DFT-PBE gives NaNbO2 (#194) a calculated E_gap of 1.40 eV.
DFT-HSE06 predicts that the (11-20) surface of CuPt-ordered In2AsSb (R3m) (4.5 Å film) has a calculated E_gap of 1.89 eV. In experiments on InAs0.50Sb0.50 (alloy, zinc blende, F-43m), the band gap is 0.11 eV (film, 5 K, magneto-infrared transmission).
HSE06@PBE gives Na2BiSbO4 (#5) a calculated E_gap of 2.03 eV.
PBE+D3+SOC gives a (10-10) film of MgTe (about 12 Å thick, with Se for the outermost Te) a calculated E_gap of 2.32 eV.
PBE+D3(BJ) gives the (11-20) surface of CuPt-ordered Ga2PAs (R3m) (6.0 Å film) a calculated E_gap of 0.43 eV. When bulk GaP0.5As0.5 (alloy, F-43m) is measured, the band gap is 2.05 eV.
DFT-PBE predicts that the (010) surface of InSn (C2/m) (6.8 Å film) has a calculated E_gap of 0.00 eV. In experiments on bulk InSn (phase not stated), the band gap is 0 eV (a metal, no gap).
DFT-PBEsol predicts that Li2BaSrB6S12 (#1) has a calculated E_gap of 2.75 eV.
PBEsol0 gives BaTe3 (barium tritelluride) (#113) a calculated E_gap of 1.82 eV.
RPBE predicts that a (110)-oriented surface of Ti2AgIn (#99) (film thickness 9.3 Å) has a calculated E_gap of 0.00 eV.
r²SCAN+D3(BJ) gives Hf2ZrSTeSe4 (#8) a calculated E_gap of 0.35 eV.
DFT-HSE06 predicts that AlBN2 (#115) has a calculated E_gap of 4.38 eV.
PBE+D3(BJ) gives AgCuS2 (#14) a calculated E_gap of 0.00 eV.